Within DFT-LDA, hexagonal Ca<sub>2</sub>Zn<sub>2</sub>SiGe [P-6m2] is found to have a bulk modulus B<sub>0</sub> of 61 GPa. Within PET-OMAD-S (machine-learned potential), Ga2Al3P5 [C2] is found to have a bulk modulus B<sub>0</sub> of 81 GPa. tetragonal RhCu<sub>2</sub>In [P4/mmm] was studied in SevenNet-l3i5 (machine-learned potential), where its bulk modulus B<sub>0</sub> equals 130 GPa. Within DFT (PBEsol), Ir2CoAl4 [R-3m] is found to have a bulk modulus B<sub>0</sub> of 183 GPa. Within DFT (PBEsol), TaTiMo2 [C2/m] is found to have a bulk modulus B<sub>0</sub> of 215 GPa. Within PET-OMAD-S (machine-learned potential), cubic LiCu<sub>2</sub>Ge [Fm-3m] is found to have a bulk modulus B<sub>0</sub> of 98 GPa. Within PET-OMat-S (machine-learned potential), hexagonal Ni<sub>2</sub>B (dinickel boride) [P6<sub>3</sub>/mmc] is found to have a bulk modulus B<sub>0</sub> of 196 GPa. As measured, Ni2B (I4/mcm) has a bulk modulus of 236.8 GPa (powder, high-pressure X-ray diffraction). LiHfRhPb [F-43m] was studied in PET-OMAD-S (machine-learned potential), where its bulk modulus B<sub>0</sub> equals 125 GPa. tetragonal TaV<sub>2</sub>Ga [P4/mmm] was studied in HSE06 hybrid DFT, where its bulk modulus B<sub>0</sub> equals 189 GPa. Within r2SCAN meta-GGA, Ag2Co5 [I4/mmm] (remark: doubtful: it relaxed to a cell whose proportions differ from the given one's by over 8%) is found to have a bulk modulus B<sub>0</sub> of 152 GPa. Within DFT (PBEsol), tetragonal LiCa<sub>2</sub>NTe [P4/mmm] is found to have a bulk modulus B<sub>0</sub> of 59 GPa. tetragonal TiV<sub>3</sub>C<sub>2</sub>N<sub>2</sub> [I4/mmm] was studied in DFT (PBEsol), where its bulk modulus B<sub>0</sub> equals 324 GPa. CsCl-type rubidium hydride was studied in AFQMC, where its bulk modulus B<sub>0</sub> equals 19 GPa. Experimentally, it has a bulk modulus of 18.4 GPa (8-coordinate, high-pressure phase). Within HSE06+D3(BJ), triclinic H<sub>2</sub>InBr<sub>5</sub> [P1] is found to have a bulk modulus B<sub>0</sub> of 7 GPa. Within r²SCAN+rVV10, monoclinic ZrSn<sub>3</sub>Se<sub>8</sub> [P2/m] is found to have a bulk modulus B<sub>0</sub> of 31 GPa. tetragonal TiAu<sub>4</sub> [I4/mmm] was studied in DFT (PBEsol), where its bulk modulus B<sub>0</sub> equals 151 GPa. Within DFT (PBEsol), rhombohedral PbCdSTe [R3m] is found to have a bulk modulus B<sub>0</sub> of 25 GPa. Within r2SCAN meta-GGA, tetragonal MoCoNi<sub>2</sub>Al<sub>2</sub> [I4/mmm] (remark: doubtful) is found to have a bulk modulus B<sub>0</sub> of 192 GPa. monoclinic CdHg<sub>3</sub>SSe<sub>2</sub>Te [Cm] was studied in Stillinger-Weber (force field), where its bulk modulus B<sub>0</sub> equals 53 GPa. orthorhombic In<sub>4</sub>AlP<sub>5</sub> [Imm2] was studied in DFT (PBEsol), where its bulk modulus B<sub>0</sub> equals 70 GPa. tetragonal Mg<sub>3</sub>Pt<sub>2</sub>Au [P4/mmm] was studied in PET-OMAD-S (machine-learned potential), where its bulk modulus B<sub>0</sub> equals 111 GPa. Within DFT (PBEsol), cubic Rb<sub>2</sub>CdZnF<sub>6</sub> [Fm-3m] is found to have a bulk modulus B<sub>0</sub> of 70 GPa. Within DFT (PBEsol), rhombohedral CaZrSb<sub>2</sub> [R3m] is found to have a bulk modulus B<sub>0</sub> of 59 GPa. Within AM05, tetragonal NaLiAg<sub>2</sub>HfS<sub>4</sub> [P-42m] is found to have a bulk modulus B<sub>0</sub> of 30 GPa. Within DFT (PBEsol), tetragonal LaWN<sub>2</sub> [P4/mmm] is found to have a bulk modulus B<sub>0</sub> of 204 GPa. orthorhombic CaZrO<sub>3</sub> (calcium zirconium trioxide) [Cmcm] was studied in HISS+SOC, where its bulk modulus B<sub>0</sub> equals 152 GPa. When CaZrO3 (Pnma) is measured, the bulk modulus is 154 GPa (high-pressure diffraction). Within SevenNet-l3i5 (machine-learned potential), rhombohedral Hf<sub>2</sub>Ta<sub>3</sub>Rh [R-3m] is found to have a bulk modulus B<sub>0</sub> of 160 GPa. rhombohedral Ca<sub>2</sub>IrPt<sub>3</sub> [R-3m] was studied in HSE06 hybrid DFT, where its bulk modulus B<sub>0</sub> equals 155 GPa. trigonal SrInAlGe<sub>2</sub> [P3m1] was studied in MACE-MPA-0 (machine-learned potential), where its bulk modulus B<sub>0</sub> equals 44 GPa. Within MACE-MPA-0 (machine-learned potential), monoclinic BSiGeP [Cc] is found to have a bulk modulus B<sub>0</sub> of 113 GPa. rock salt yttrium monosulphide [Fm-3m] was studied in DFT (PBEsol), where its bulk modulus B<sub>0</sub> equals 104 GPa. In the lab, it shows a bulk modulus of 96.9 GPa (single crystal, sound velocity at 30 MHz). trigonal LaScNi<sub>2</sub>Sn<sub>2</sub> [P-3m1] was studied in HSE06 hybrid DFT, where its bulk modulus B<sub>0</sub> equals 92 GPa.